PBEsol predicts that the (5 1̄ 1) surface plane of nickel monoaluminide in No. 221 (unreconstructed, vicinal to Al-ended (100), second lowest-energy edge termination in PBEsol at midway chemical potentials, whose least coordinated atom is Al with 6 neighbours, stoichiometric) (remark: not checked against measurements) has an E_vac − EF of 3.99 eV. r2SCAN+rVV10 gives a pseudomorphic monolayer of Ag on W(110) (remark: the clean slab's structure differs between functionals; the added element's arrangement is assumed) an E_vac − EF of 4.54 eV. r2SCAN+rVV10 on rescaled PBEsol geometries gives the (9 9 2̄) surface plane of molybdenum in No. 229 (miscut from (110), without reconstruction) (remark: not checked against measurements) an E_vac − EF of 4.47 eV. In the lab, NiSi (Pnma) shows a work function of 4.84 eV (approximate value). optB88-vdW//rev-vdW-DF2 gives nickel monosilicide(102) surface in No. 62 (outer planes as cut: Ni/Si/Ni/Si2 at depths of 0.0/0.5/0.6/0.9 Å, axes: 5.2 × 3.4 × 5.6 Å) (remark: not checked against measurements) an E_vac − EF of 4.83 eV. Experiment gives Rh (Fm-3m) a work function of 4.65 eV. RPBE on rescaled PBEsol geometries predicts that rhodium metal(331) surface in No. 225 (miscut from (111), without reconstruction) (remark: not checked against measurements) has an E_vac − EF of 4.58 eV. PBEsol predicts that the (4 3 1̄) surface plane of molybdenum disilicide (C11b structure, unreconstructed, vicinal to (110), second lowest-energy edge termination in PBEsol at midway chemical potentials, whose least coordinated atom is Si with 5 neighbours, with 1 more Si atom per period than the crystal and its terraces would have) (remark: not checked against measurements) has an E_vac − EF of 4.57 eV. RPBE gives Cu(111) with one in four surface atoms substituted by Zr (remark: the added element's arrangement is assumed) an E_vac − EF of 3.42 eV. PBEsol gives Ir(111) with Mn in a quarter of its top layer (remark: the added element's arrangement is assumed) an E_vac − EF of 5.45 eV. In experiments on PtSi (Pnma), the work function is 5.4 eV (300 K). r2SCAN+rVV10//rev-vdW-DF2 predicts that the (101) surface of PtSi in Pnma (outer planes as cut: Si/Si/Si/Pt at depths of 0.0/0.8/1.5/1.6 Å, axes: 5.7 × 3.6 × 6.0 Å) (remark: not checked against measurements) has an E_vac − EF of 4.56 eV. As measured, Ti5Si3 (P63/mcm) has a work function of 3.71 eV. RPBE//rev-vdW-DF2 gives pentatitanium trisilicide(101̄0) surface in No. 193 (outer planes as cut: Si2/Ti2/Ti2/Ti2Si2 at depths of 0.0/0.4/0.9/2.5 Å) (remark: not checked against measurements) an E_vac − EF of 4.44 eV. RPBE//rev-vdW-DF2 predicts that hafnium monosilicide(100) surface in No. 62 (outer planes as cut: Si/Si/Hf/Hf at depths of 0.0/0.6/1.5/2.5 Å, axes: 6.9 × 3.8 × 5.2 Å) (remark: not checked against measurements) has an E_vac − EF of 4.85 eV. RPBE gives single-crystal gold with (111) surface orientation an E_vac − EF of 4.95 eV. r2SCAN+rVV10//rev-vdW-DF2 gives the (100) surface of TiSi in Pnma (outer planes as cut: Si/Si/Ti/Ti at depths of 0.0/0.6/1.4/2.4 Å, axes: 6.5 × 3.6 × 5.0 Å) (remark: not checked against measurements) an E_vac − EF of 5.03 eV. PBEsol gives cleavage along a (0001) plane doped with Li at Co sites in cobalt in No. 194 (Li coverage 4.78 atoms nm⁻² or 1 per 4 primitive 1×1 cells, no net cell charge, cleavage through a 1.98 Å interlayer gap, Li on the relaxed free surface after separation) an E_vac − EF (of the face with Li) of 4.09 eV. optB88-vdW//rev-vdW-DF2 predicts that Rh₂Si(101) surface in No. 62 (outer planes as cut: Rh/Rh/Si/Rh at depths of 0.0/0.8/1.2/1.4 Å, axes: 5.5 × 3.9 × 7.4 Å) (remark: not checked against measurements) has an E_vac − EF of 4.84 eV. When VSi2 (P6222) is measured, the work function is 3.2 eV (298 K). r2SCAN+rVV10//rev-vdW-DF2 predicts that the (10-13) surface of VSi2 in P6222 (outer planes as cut: Si2/V/Si2/Si at depths of 0.0/0.3/0.6/0.9 Å) (remark: not checked against measurements) has an E_vac − EF of 4.53 eV. r2SCAN+rVV10 gives Ta(110) with one in four surface atoms substituted by Sn (remark: the added element's arrangement is assumed) an E_vac − EF of 4.42 eV. r2SCAN predicts that cleavage along a (111) plane doped with Mo at Al sites in aluminum in No. 225 (Mo coverage 3.63 atoms nm⁻² or 1 per 4 primitive 1×1 cells, no net cell charge, cleavage through a 2.30 Å interlayer gap, Mo on the relaxed free surface after separation) has an E_vac − EF (of the face with Mo) of 4.19 eV. PBEsol gives a pseudomorphic monolayer of Ni on Ru(0001) (remark: the added element's arrangement is assumed) an E_vac − EF of 4.90 eV. PBEsol predicts that the (4 3 1̄) surface plane of ruthenium aluminide in No. 221 (miscut from (110), without reconstruction) (remark: not checked against measurements) has an E_vac − EF of 4.73 eV. Experiment gives TaSi2 (P6222) a work function of 4.71 eV (298 K). RPBE//rev-vdW-DF2 predicts that tantalum disilicide(112̄0) surface in No. 181 (outer planes as cut: Si2/Ta2Si2/TaSi2/Si2 at depths of 0.0/0.1/1.3/2.4 Å) (remark: not checked against measurements) has an E_vac − EF of 4.07 eV. Experiment gives Al3Ta (phase not stated) a work function of 3 eV (1500 K, approximate). RPBE//rev-vdW-DF2 predicts that tantalum trialuminide(101) surface in No. 139 (outer planes as cut: Al/Al/Al/Ta at depths of 0.0/0.9/1.8/2.6 Å, axes: 3.8 × 3.8 × 8.6 Å) (remark: not checked against measurements) has an E_vac − EF of 4.53 eV. PBEsol predicts that nickel disilicide(113) surface (structure: fluorite (C1), reconstruction: none, vicinal to: (111), terrace termination: full Si-Ni-Si layer, edge termination: third lowest in PBEsol energy at mid-range μ, least coordinated atom: Ni (CN 4), Si deficiency relative to bulk and terraces: 1 per period) (remark: not checked against measurements) has an E_vac − EF of 4.46 eV. When NbSi2 (P6222) is measured, the work function is 4.19 eV (298 K). rev-vdW-DF2 gives the (10-11) surface of NbSi2 in P6422 (outer planes as cut: Si/Si/Si/Si at depths of 0.0/0.6/0.7/1.3 Å) (remark: not checked against measurements) an E_vac − EF of 5.12 eV. In experiments on IrSi (Pnma), the work function is 5.08 eV (photoemission in UHV). RPBE//rev-vdW-DF2 predicts that iridium monosilicide(101) surface in No. 62 (outer planes as cut: Ir2/Ir2/Si/Si at depths of 0.0/1.7/1.9/2.5 Å, axes: 5.6 × 3.3 × 6.3 Å) (remark: not checked against measurements) has an E_vac − EF of 4.67 eV. RPBE on rescaled PBEsol geometries predicts that the (5 1̄ 1) surface plane of titanium nitride in No. 225 (unreconstructed vicinal with (100) terraces, minimum-energy edge termination in PBEsol with chemical potentials halfway between their limits, least coordinated site 3-coordinate N, 0.5 extra N per repeat compared with bulk and terraces) (remark: not checked against measurements) has an E_vac − EF of 3.80 eV. rev-vdW-DF2 predicts that vanadium trialuminide(103) surface in No. 139 (outer planes as cut: Al/V/Al/Al at depths of 0.0/0.6/1.1/1.7 Å, axes: 3.8 × 3.8 × 8.3 Å) (remark: not checked against measurements) has an E_vac − EF of 4.52 eV. r2SCAN+rVV10//rev-vdW-DF2 predicts that trimolybdenum silicide(110) surface in No. 223 (outer planes as cut: Mo2/Mo2/Si2/Mo2 at depths of 0.0/0.9/1.7/2.6 Å) (remark: not checked against measurements) has an E_vac − EF of 4.70 eV. In the lab, In (I4/mmm) shows a work function of 4.12 eV. r2SCAN predicts that indium(110) surface in No. 139 (body-centred tetragonal structure, 16.0 Å slab, relaxed in the 1×1 cell, cut between atomic planes 2.28 Å apart) (remark: in r2SCAN the structure is unstable, or nearly so, even before it's strained) has an E_vac − EF of 4.03 eV. rev-vdW-DF2 predicts that copper dialuminide(100) surface in No. 140 (outer planes as cut: Al2/Cu2/Al2/Al2 at depths of 0.0/1.0/1.9/3.0 Å, axes: 6.0 × 6.0 × 4.9 Å) (remark: not checked against measurements) has an E_vac − EF of 4.55 eV. rev-vdW-DF2 gives AlIr(210) surface in No. 221 (outer planes as cut: Ir/Al/Ir/Al at depths of 0.0/0.7/1.3/2.0 Å) (remark: not checked against measurements) an E_vac − EF of 4.84 eV. Experimentally, Ni2Si (Pnma) has a work function of 4.94 eV. optB88-vdW//rev-vdW-DF2 predicts that dinickel silicide(102) surface in No. 62 (outer planes as cut: Ni/Ni/Si/Si at depths of 0.0/0.5/0.7/0.8 Å, axes: 5.0 × 3.7 × 7.0 Å) (remark: not checked against measurements) has an E_vac − EF of 4.89 eV.